Calculated properties

compound; symmetry; case; functional; remark; volume [A^3/atom]; measured
GeSiC2; No. 187; +1% [1-100] uniaxial strain; r2SCAN+rVV10; -; 15; -
Pd2P4S5O7; No. 1; -; N12; -; 17; -
InGa3NAs3; No. 6; (010) in-plane biaxial strain of +1%; SevenNet-0 (machine-learned potential); -; 22; -
Al2PAs; R3m; +1.5% biaxial strain in the (0001) plane; DFT (LDA); -; 22; -
Zn4SSe3; No. 156; (0001) in-plane biaxial strain of -1%; PET-OMAD-S (machine-learned potential); -; 21; -
MnCoZn4; No. 123; -2% [100] uniaxial strain; DFT-r2SCAN; doubtful; 13; -
silver iodide (AgI); No. 67; -; PBEsol+D3(BJ)-ATM; doubtful: it relaxed to a cell whose proportions differ from the given one's by over 8%; 30; AgI (P6mm): volume 34.45 Å³/atom (diffraction)
iron arsenic sulfide (FeAsS); No. 14; -; PET-OMAD-S (machine-learned potential); -; 14; volume 14.62 Å³/atom (diffraction)